DFT results

compound; symmetry; system; functional; remark; result; experiment
hexagonal Sc₁₀Ga₃Sb₃ (scandium gallium antimonide); P6̄2m, hexagonal; neutral Sc on the Ga site (Sc(Ga)), 32-atom supercell, elemental reference states; GGA-PBEsol; -; E_f 2.69 eV; -
hexagonal β-CuCNS; -; -; HSE; -; "computed largest spacing between adjacent energy levels near the Fermi level 3.192 eV; computed E_LUMO − E_HOMO 3.192 eV"; band gap = 3.6 eV
orthorhombic Pt-Zn-Cd-Al compound Pt₄Zn₂CdAl; Amm2, orthorhombic; -; DFT-LDA; doubtful: it includes the strain energy of another functional's geometry; mixing energy relative to Pt₄Zn₃Al and Pt₄Cd₃Al in the I4/mmm structure 39.41 meV/atom; -
Ir2B3; P63/mmc; -; GGA-PBEsol; without LO-TO splitting; ω_max(Γ) 672 cm⁻¹; -
Bi2Ge3O9; P63/m; Ti substituting for Bi, 1 in 4; rVV10; -; "net spin magnetic moment per cell 1 μB; maximum local spin moment 0.625 μB"; -
tetragonal Ca-Zr-Pd compound Ca₄ZrPd₅; P4/mmm, tetragonal; -; HSE; doubtful; density of states N(E) averaged over approximately EF ± 0.2 eV 0.349 states/eV per atom; -
triclinic Sn₆Sb₂TeSe₃; P1̄, triclinic; S substitutional on Se (S(Se)) (site 2 of 2), 1 in every 9 substituted; GGA-PBEsol; -; density of states N(E) averaged over approximately EF ± 0.4 eV 0.478 states/eV per atom; -
triclinic NaSO₄; P1̄, triclinic; -; r2SCAN+D3(BJ); -; computed Eg^dir 4.617 eV; -
Ca2NiN2; I4/mmm; In substituting for Ni, 1 in 6; PBEsol+SOC; -; "maximum local spin moment 0.917 μB; magnitude of the largest atomic orbital magnetic moment 0.102 μB"; -
Co3Cu4; R-3m; Ni substituting for Co (site 2 of 2), 16.7% Ni; GGA-PBEsol; -; "density of states N(E) averaged over approximately EF ± 0.4 eV 0.901 states/eV per atom; electron spin polarization in an energy window around EF -52.34 %; net spin magnetic moment per cell 7.726 μB; maximum local spin moment 1.632 μB"; -
tetragonal YbNi₂Ge₂ (ytterbium nickel germanide); I4/mmm, tetragonal; -; rev-vdW-DF2; 4f levels left out; computed Eg 0.00 eV; band gap = 0 eV (a metal, no gap)
tetragonal Y₂Co₄GaGe₃ (yttrium cobalt gallium germanide); P4̄m2, tetragonal; Si substitutional on Ga (Si(Ga)), 1 in every 4 substituted; GAM; -; density of states N(E) averaged over approximately EF ± 0.4 eV 0.809 states/eV per atom; -
rhombohedral MgCd₃S₂Se₂; R3m, rhombohedral; -; MACE-MPA-0 (machine-learned potential); -; "elastic stiffness coefficient c44 11.83 GPa; VRH Poisson's ratio 0.361; longitudinal sound velocity vl (polycrystalline) 3.823 km/s; polycrystalline transverse sound velocity 1.785 km/s; Debye characteristic temperature from elastic data 198.5 K"; -
monoclinic Nb-Mo-Al compound NbMoAl₆ (010) surface; C2/m, monoclinic; 9.7 Å slab; GGA-PBEsol; -; "density of states N(E) averaged over approximately EF ± 0.2 eV 0.329 states/eV per atom; maximum local spin moment 0.000 μB"; -
tetragonal Ti-Ru-Sn compound Ti₄Ru₅Sn; P4/mmm, tetragonal; -; GGA-PBEsol; -; K0 230 GPa; -
orthorhombic La-Co-Ir compound LaCoIr; Imma, orthorhombic; -; r²SCAN; -; V/N 17.4 Å3/atom; -